AuC2N3 in Cmcm, #63, +1.2% biaxial strain in the (001) plane
functional: HSE06+D3
average volume per atom: 15.5 Å³/atom

Cs2SnH6 in P-3m1
functional: r²SCAN+SOC
average volume per atom: 18.3 Å³/atom

monoclinic HfO2 in P21/c, at 6 GPa
functional: r2SCAN
average volume per atom: 11.2 Å³/atom
lab value: HfO2 (P21/c) at ambient pressure: volume = 11.53 Å³/atom (diffraction)

Ca2S3Y in P-3m1, #164, -3% uniaxial strain along [0001]
functional: mBEEF
average volume per atom: 22.5 Å³/atom

AgCl5Cs2FTl in I4mm, #107
functional: PBEsol
average volume per atom: 27.1 Å³/atom

In4NP3 in Amm2, #38
functional: PBEsol
average volume per atom: 22.7 Å³/atom

RhSY in F-43m, #216
functional: rSCAN
average volume per atom: 19.4 Å³/atom

GaSiTi in Cmcm, #63, at 9 GPa
functional: HISS
average volume per atom: 13.8 Å³/atom